Computed values

r²SCAN gives Sc₂Pt₄SnSi (Amm2, #38) a volume per atom of 17.3 Å³ per atom. r²SCAN predicts that Mg₅Cu₄ (C2/m, #12) has a volume per atom of 16.0 Å³ per atom. r2SCAN+U gives Rb₃WCl₂F₆ (P3̄m1, #164) a volume per atom of 22.3 Å³ per atom. r2SCAN+rVV10 predicts that C₁₈H₃₂CuN₂O₁₆ (P1̄, #2) has a volume per atom of 8.4 Å³ per atom. r²SCAN predicts that HoCoIn5 (P4/mmm) has a volume per atom of 21.8 Å³ per atom. In experiments on HoCoIn5 (P4/mmm), the volume is 21.89 Å³/atom (diffraction). r²SCAN predicts that tavorite LiMg(SO₄)F has a volume per atom of 10.9 Å³ per atom. r²SCAN predicts that La2MnGe3 (Fmmm) has a volume per atom of 23.5 Å³ per atom. r²SCAN predicts that Sc₃RhIr₂ (P3̄m1, #164) has a volume per atom of 16.6 Å³ per atom.